First-principles data

## Cd2SiS4 (I-42m), phosphorus at the sulfur position
the study of a defect (r2SCAN+rVV10, along one configuration coordinate) results
room-temperature linewidth of the acceptor emission band: 0.47 eV
total Huang-Rhys (HR) factor of the defect centre: 22.9

## RhIr2S4(100) surface (C2/m)
r2SCAN+rVV10 results
E_surf: 0.99 J/m2

## NaBaZrSbO6 (R-3)
HSE06 hybrid DFT results
computed electronic band gap: 5.22 eV

## Sc16W7O46 (C2/m)
r2SCAN+U results
remark: the magnetic order is undecided
largest site-resolved magnetic moment: 0.45 μB
volume magnetization μ_0M: 0.03 T
energy gain of the FM state over the most stable alternative spin configuration: 0.0 meV per magnetic atom

## LaCu3S3 (Pnma), (011) surface
r2SCAN+rVV10 results
valence band maximum below the vacuum level: 4.80 eV

## In2SCl4 (P-1)
r2SCAN+rVV10 results
modulus of elasticity in shear: 11 GPa
E: 29 GPa

## Ag12Cd5HfSn5TcTe12Se12 (C2)
r2SCAN+rVV10 results
largest site-resolved magnetic moment: 3.15 μB
volume magnetization μ_0M: 0.00 T
energy gain of the FM state over the most stable alternative spin configuration: -12 meV per magnetic atom

## CsLiMoO4 (F-43m)
HSE06 hybrid DFT results
computed direct band gap: 6.15 eV
experimental value: optical gap 4.2 eV (single crystal, optical absorption edge)